Simulation summary

Zn₂CdS₃ in No. 36
functional: SevenNet-0+D3(BJ) (machine-learned potential)
lowest optical phonon at the zone centre (negative if imaginary): 58.83 cm⁻¹

ordered GaP₀.₄As₀.₂Sb₀.₄ in No. 44
functional: PET-OMAD-S (machine-learned potential)
bulk modulus: 62 GPa

ordered K₁.₅Na₀.₅AuAs in No. 6
functional: r2SCAN meta-GGA
calculated smallest direct gap: 1.159 eV

PdNiIn2Bi in P3m1
functional: DFT (PBEsol)
remark: without LO-TO splitting
highest zone-center phonon: 171 cm⁻¹

Ti4W5 in I4/mmm, +1.2% uniaxial strain along [100]
functional: r2SCAN meta-GGA
density of states within about 0.2 eV of the Fermi level: 1.168 states/eV per atom
energy relative to the unstrained cell: 1.245 meV/atom
uniaxial stress, positive in tension: 2.222 GPa

DyCu₂Si₂ in No. 139, uniaxial strain ε = +2% along [001]
functional: DFT-LDA
remark: doubtful: the cells may be in different spin or electronic states, so their differences needn't come from the stated change
density of states within about 0.2 eV of the Fermi level: 2.221 states/eV per atom
spin polarisation near the Fermi level: -88.28 %

Cs4Au2AsP in Amm2, -2.4% uniaxial strain along [100], other dimensions held
functional: HSE06 hybrid DFT
calculated band gap: 1.40 eV

1T-NbTe2 in P-3m1, -0.8% uniaxial strain along [11-20]
functional: HSE06+D3(BJ)
volume: 24.0 Å³ per atom
experiment: unstrained NbTe2 (C2/m): volume 26.20 Å³/atom (diffraction)

LaNiAs in No. 194
functional: HSE06 hybrid DFT
calculated band gap: 0.00 eV

Y₃PdNiCuSi₃ in No. 174
functional: DFT (PBEsol)
volume: 17.2 Å³ per atom

TiSSe in No. 7
functional: r2SCAN meta-GGA
energy relative to the I212121 order: 0.631 meV/atom

Ta3Nb2Rh in P4/mmm
functional: optB88-vdW
density of states within about 0.2 eV of the Fermi level: 0.836 states/eV per atom

VBSe in No. 166, at the lattice parameters of NbBSe
functional: MS-B86bl
density of states within about 0.2 eV of the Fermi level: 0.314 states/eV per atom

KAg₂TlSe₂ in No. 164
functional: DFT (PBEsol)
remark: without LO-TO splitting
highest zone-center phonon: 159 cm⁻¹

NaZn₂AlSe₄ in No. 1
functional: r2SCAN meta-GGA
remark: doubtful: it includes the strain energy of another functional's geometry
formation energy: -0.96 eV per atom

ScBiO4 in Cmmm
functional: r2SCAN meta-GGA
calculated smallest direct gap: 0.739 eV

TiNiCu₂ in No. 216
functional: DFT (PBEsol)
volume: 12.1 Å³ per atom

Zn6SSe2Te3 in Pmm2
functional: r2SCAN meta-GGA
formation energy: -0.69 eV per atom

ordered In₀.₈Ga₀.₂N in No. 82, (001) in-plane biaxial strain of -1.2%
functional: HSE12
volume: 14.3 Å³ per atom

Ag₂TiSe₃ in No. 36
functional: MACE-MPA-0 (machine-learned potential)
remark: without LO-TO splitting
highest zone-center phonon: 296 cm⁻¹

antiperovskite Lu₃AlC
functional: LAK
volume: 21.4 Å³ per atom

ordered MgCu₂Si₀.₅Ge₀.₅S₃Se in No. 8, under 15 GPa
functional: WC
hole mass (harmonic mean over directions): 0.541 m_e

Pd2AgCu2In in P-6m2, at 4 GPa
functional: DFT (PBEsol)
volume: 14.4 Å³ per atom

Ag₃BiSe₄ in No. 121, (001) in-plane biaxial strain of +2.4%
functional: HSE06 hybrid DFT
density of states within about 0.2 eV of the Fermi level: 0.214 states/eV per atom

VIr₄Fe₃ in No. 139
functional: PET-OMat-S (machine-learned potential)
remark: not the ground state; doubtful: it relaxed to a cell whose proportions differ from the given one's by over 8%
volume: 13.2 Å³ per atom

ordered CBr₀.₅Cl₀.₅ in No. 15
functional: r²SCAN+D3(BJ)
calculated band gap: 2.81 eV

HfNb3Si2C6 in P3m1
functional: HSE06 hybrid DFT
density of states within about 0.4 eV of the Fermi level: 0.286 states/eV per atom

Ag3Mn3VS8 in R-3m, +1.5% biaxial strain in the (0001) plane, other dimensions held
functional: r2SCAN meta-GGA
density of states within about 0.4 eV of the Fermi level: 0.326 states/eV per atom
spin polarisation near the Fermi level: 98.61 %
largest spin moment on one atom: 3.748 μB

FePdS₂ in No. 187, under 8 GPa
functional: HISS
density of states within about 0.2 eV of the Fermi level: 0.251 states/eV per atom

Co4Ni3Pt in P2/m
functional: SevenNet-l3i5 (machine-learned potential)
bulk modulus: 230 GPa

Ti₈Al₄CN₃ in No. 164
functional: r2SCAN meta-GGA
lattice constant a: 3.000 Å
lattice constant c: 27.28 Å
density: 4.256 g/cm³
mean distance to the nearest neighbour: 2.272 Å
shortest distance from Al to its first shell of neighbours: 2.822 Å
longest distance from Al to its first shell of neighbours: 3.000 Å

C10H7As3 in P-1
functional: rVV10
formation energy: 0.19 eV per atom